Computed values

1. BiCl₈Fe₂ (C2/m, no. 12): DFT-HSE06 calculated Eg (direct) 0.22 eV, calculated Eg (with SOC) 0.21 eV
2. Br₄Hg₂Np (P-1, no. 2): r2SCAN+U calculated Eg (direct) 1.31 eV, calculated Eg (with SOC) 0.96 eV
3. FrCmTe₄ (P4/nbm, no. 125): DFT-HSE06 calculated Eg (direct) 0.99 eV, calculated Eg (with SOC) 0.74 eV
4. H₅K₃Zn (I4/mcm, no. 140): DFT-HSE06 calculated Eg (direct) 4.85 eV, calculated Eg (with SOC) 4.81 eV
5. Cd₂Cl₅Rb (Cmcm, no. 63): DFT-HSE06 calculated Eg (direct) 4.34 eV, calculated Eg (with SOC) 4.21 eV
6. F₂HgIRb (P2₁/m, no. 11): DFT-HSE06 calculated Eg (direct) 3.34 eV, calculated Eg (with SOC) 3.01 eV, calculated minimum direct band gap with spin-orbit coupling 3.01 eV
7. AgCuMgF6 (P-31c): DFT-r2SCAN calculated Eg (direct) 0.42 eV
8. Ba₂CrPaS₆ (P2₁/c, no. 14): DFT-HSE06 calculated Eg (direct) 2.25 eV, calculated Eg (with SOC) 2.12 eV
9. BF₆HRb₂ (Cm, no. 8): DFT-r2SCAN calculated Eg (direct) 7.62 eV
10. MnSe (P4/nmm, no. 129): r2SCAN+rVV10 calculated Eg (direct) 2.22 eV; vs lab value: MnSe (F-43m): band gap = 3.4 eV (film)
11. As₂P (P1, no. 1): DFT-r2SCAN calculated Eg (direct) 0.84 eV
12. F₇PaRb₂ (C2/c, no. 15): DFT-HSE06 calculated Eg (direct) 6.40 eV, calculated Eg (with SOC) 6.02 eV, calculated minimum direct band gap with spin-orbit coupling 6.02 eV